First-principles data

crystal & space group & case & observed & functional & remark & result \\
\hline
CoCuSn8 & C222 & on the lattice of CuPtSn8 & - & HISS & - & theoretical VBM–CBM gap 0.00 eV \\
MoW3 & Fm-3m & - & - & HSE06 & - & theoretical VBM–CBM gap 0.00 eV \\
Al2As4Ga5Sb3 & R3m & -0.5% biaxial strain in the (10-10) plane & - & r²SCAN & without LO-TO splitting & highest optical phonon frequency at Γ 375 1/cm \\
AuCuPdSn & I-4m2 & - & - & LDA & - & DOS within ~0.2 eV of E_F 0.407 states/eV per atom; ⟨v_F⟩ 8.268 10⁵ m/s \\
Ge3LuPt & I4mm & - & - & r²SCAN & - & ρλ product along [001] 38.23 10⁻¹⁶ Ω m² \\
AgCaClS & R3m & - & - & optPBE-vdW & - & ΔH_f -1.54 eV per atom \\
KLaLi2P2 & P-3m1 & - & - & r²SCAN & - & hole effective mass (harmonic mean over directions) 0.475 m0 \\
BAl4PSb4 & R3m & - & - & optB88-vdW & - & theoretical VBM–CBM gap 0.00 eV \\
Ca2SSe2Sn & Imm2 & +2.25% biaxial strain in the (001) plane & - & PBEsol & without LO-TO splitting & highest optical phonon frequency at Γ 210 1/cm \\
CInTi2Zr & P4/mmm & - & - & N12 & - & theoretical VBM–CBM gap 0.00 eV \\
zinc-blende CdO & - & - & CdO (Fm-3m): volume 12.95 Å³/atom (diffraction) & PBEsol & - & volume 16.3 A^3/atom \\
B4MoNbV2 & Amm2 & - & - & PET-MAD-S 1.6 (machine-learned potential) & - & volume 10.0 A^3/atom \\
NaScCuAgCl6 & R3 & - & - & HSEsol+SOC & - & bulk modulus B 32 GPa \\
Ca2Pt3Rh & R-3m & - & - & MS-B86bl & - & volume 18.4 A^3/atom \\
RuIr2 & Cmcm & - & - & MACE-MPA-0 (machine-learned potential) & - & volume 14.2 A^3/atom \\
CaHg3La2 & P4/mmm & - & - & r²SCAN+SOC & - & volume 28.4 A^3/atom \\
Sn3GeO8 & Immm & - & - & r²SCAN0 & - & enthalpy of mixing ΔH_mix from the P42/mnm end members GeO2 and SnO2 38.00 meV/atom \\
Al2AsSb & Pmn21 & at 3 GPa & - & r²SCAN & - & volume 24.9 A^3/atom \\
alpha-O & C2/m & at 1.5 GPa & - & MACE-MPA-0+D3(BJ) (machine-learned potential) & - & volume 17.2 A^3/atom \\
GeHfIr & P-6m2 & - & - & HISS+SOC & - & DOS within ~0.2 eV of E_F 0.455 states/eV per atom; ⟨v_F⟩ 5.293 10⁵ m/s \\
Ag2CsKTe2 & P-3m1 & - & - & PBEsol & - & theoretical direct gap E_g,dir 0.501 eV \\
Al3Ni & C2/m & +2% uniaxial strain along [100] & - & r²SCAN & - & DOS within ~0.2 eV of E_F 0.451 states/eV per atom; ⟨v_F⟩ 6.882 10⁵ m/s; E_strained − E_unstrained 0.875 meV/atom; σ (uniaxial, tension positive) 1.061 GPa \\
Cu4InLa & F-43m & - & - & WC & - & arithmetic mean of the Voigt and Reuss shear moduli 40.37 GPa; VRH Young's modulus 107.4 GPa; c11 146.1 GPa; c12 84.62 GPa; c44 48.46 GPa; isotropic Poisson ratio (VRH) 0.330 \\
CsRbTe2 & Pmc21 & - & - & SCAN+rVV10 & - & hole effective mass (harmonic mean over directions) 0.640 m0; enthalpy of mixing ΔH_mix from the Pbam end members CsTe and RbTe 8.816 meV/atom \\